Calculated properties

AM05 predicts that chalcopyrite CuAlS2 in I-42d has a lattice constant a of 5.266 Å and a lattice constant c of 10.474 Å. In experiments on CuAlS2 (I-42d), a = 5.323, c = 10.44 Å (chalcopyrite, 298 K).
PBEsol predicts that the nickel boride Ni2B in I4/mcm has a lattice constant a of 4.918 Å and a lattice constant c of 4.211 Å. Measurements on it find a = 4.977, c = 4.235 Å (powder XRD).
r2SCANh gives the tantalum nickel sulfide Ta2NiS5 in Cmcm a lattice constant a of 3.430 Å, a lattice constant b of 12.781 Å and a lattice constant c of 15.144 Å. Experiment gives it a = 3.415, b = 12.146, c = 15.097 Å (orthorhombic, earlier experimental structure determination, on the paper's own axes).
r2SCAN+rVV10 predicts that LaV2Al20 in Fd-3m has a lattice constant a of 14.468 Å. In experiments on it, a = 14.623 Å (293 K, diffraction).
revTPSS predicts that the yttrium vanadium oxide YVO4 in I4_1/amd has a lattice constant a of 7.165 Å and a lattice constant c of 6.289 Å. Experimentally, it has a = 7.107, c = 6.303 Å (295 K, powder XRD).
revPBE+D3 predicts that orthorhombic CrB has a lattice constant a of 2.882 Å, a lattice constant b of 7.746 Å and a lattice constant c of 2.879 Å. Experimentally, it has a = 2.969, b = 7.858, c = 2.932 Å (diffraction, on the paper's own axes).
revPBE gives CoGa3 intermetallic in P4_2/mnm a lattice constant a of 6.301 Å and a lattice constant c of 6.533 Å. Measurements on it find a = 6.26, c = 6.48 Å (CoGa3 type, tP16).
LDA predicts that the thallium copper tin sulfide Tl2Cu2SnS4 in Ibam has a lattice constant a of 5.119 Å, a lattice constant b of 11.168 Å and a lattice constant c of 13.225 Å. In experiments on it, a = 5.379, b = 11.268, c = 13.413 Å (175 K, diffraction, on the paper's own axes).
rVV10 predicts that O1 Se1 Th1 in P4/nmm has a lattice constant a of 4.077 Å and a lattice constant c of 7.177 Å. Experiment gives it a = 4.04, c = 7.02 Å (PbFCl type).
revPBE+D3 predicts that chalcopyrite TlCuSe2 has a lattice constant a of 5.860 Å and a lattice constant c of 11.769 Å. Experiment gives it a = 5.844, c = 11.65 Å (chalcopyrite, L.T., 298 K).
revTPSS gives rocksalt RbCl a lattice constant a of 6.687 Å. When it is measured, a = 6.54 Å.
LAK predicts that geikielite (MgTiO3) in R-3 has a lattice constant a of 5.074 Å and a lattice constant c of 13.923 Å. In experiments on it, a = 5.053, c = 13.89 Å (ilmenite, powder).
PBE+D3 predicts that LaCoGe3 in I4mm has a lattice constant a of 4.313 Å and a lattice constant c of 9.813 Å. Experiment gives it a = 4.35, c = 9.868 Å (diffraction).
HSE06 gives the thallium silver selenide TlAgSe2 in P-31m a lattice constant a of 10.329 Å and a lattice constant c of 7.324 Å. As measured, it has a = 9.7, c = 8.25 Å (diffraction).
PBE0 gives B6 P1 in R-3m a lattice constant a of 5.965 Å and a lattice constant c of 11.791 Å. Experiment gives it a = 5.989, c = 11.859 Å (powder X-ray diffraction).
MS2 gives Bi2 Cl3 Cs3 I6 in P-3m1 a lattice constant a of 8.325 Å and a lattice constant c of 10.106 Å. In experiments on it, a = 8.244, c = 10.034 Å (trigonal layered <111> halide perovskite, 300 K, synchrotron powder XRD refinement).
rev-vdW-DF2 gives the sodium indium telluride NaInTe2 in I4/mcm a lattice constant a of 8.289 Å and a lattice constant c of 7.208 Å. Measurements on it find a = 8.33 Å.
HSE06+D3 gives the calcium vanadium oxide CaV2O6 in C2/m a lattice constant a of 9.765 Å, a lattice constant b of 3.619 Å, a lattice constant c of 7.055 Å and a cell angle β of 104.59 degrees. As measured, it has a = 10.049, b = 3.671, c = 7.033 Å (powder XRD, on the paper's own axes).
B3LYP gives the strontium niobium oxide Sr5Nb4O15 in P-3c1 a lattice constant a of 5.706 Å and a lattice constant c of 23.268 Å. Experiment gives it a = 5.655 Å (powder X-ray diffraction).
vdW-DF-cx predicts that the europium oxide EuO in Fm-3m has a lattice constant a of 4.985 Å. As measured, it has a = 5.14 Å (fcc).
revPBE+D3 predicts that L12 TaRh3 in Pm-3m has a lattice constant a of 3.839 Å. Experimentally, it has a = 3.86 Å (L1_2).
r2SCAN+D3 predicts that NaVSi2O6 in C2/c has a lattice constant a of 9.617 Å, a lattice constant b of 8.666 Å, a lattice constant c of 5.271 Å and a cell angle β of 106.43 degrees. When NaVSi2O6 (C2/c) is measured, a = 9.634, b = 8.741, c = 5.296 Å (on the paper's own axes).
LAK predicts that gamma-CuI has a lattice constant a of 6.165 Å. As measured, it has a = 6.04 Å (zincblende (B3), 298 K).
PBEsol predicts that KSi2P3 in C2/c has a lattice constant a of 10.107 Å, a lattice constant b of 10.106 Å, a lattice constant c of 21.040 Å and a cell angle β of 96.89 degrees.